Simulation summary

## Rh2In2Sn in P-4c2
r²SCAN results
volume per atom: 19.2 A^3/atom

## V4Si4As3Te in P4mm
r²SCAN results
volume per atom: 14.9 A^3/atom

## Mg4W3Mo2N10H2 in P6_3/mmc
r2SCAN+rVV10 results
volume per atom: 9.2 A^3/atom

## ZnHfN2 in P3m1
HSEsol results
volume per atom: 11.8 A^3/atom

## Al8C3N4 in R3m
r²SCAN results
volume per atom: 10.9 A^3/atom
experiment: volume = 10.93 Å³/atom (diffraction)

## FeB in P-6m2
r²SCAN results
volume per atom: 8.0 A^3/atom
experiment: FeB (Pnma): volume = 8.23 Å³/atom (300 K, diffraction)

## NaGeN in P6_3mc
r2SCAN+rVV10 results
volume per atom: 14.1 A^3/atom

## NiPS3 in C2/m
r2SCAN+rVV10 results
volume per atom: 18.5 A^3/atom

## TaPt3 in Pmmn
r²SCAN results
volume per atom: 15.6 A^3/atom
experiment: TaPt3 (P21/m): volume = 15.35 Å³/atom (diffraction)

## AgSbO3 in Pnn2
r²SCAN results
volume per atom: 13.8 A^3/atom
experiment: AgSbO3 (Fd-3m): volume = 13.44 Å³/atom (298 K, diffraction)

## Y4N2Te3 in C2/m
r²SCAN results
volume per atom: 26.3 A^3/atom

## HoInO3 in Pnma
r²SCAN results
volume per atom: 12.8 A^3/atom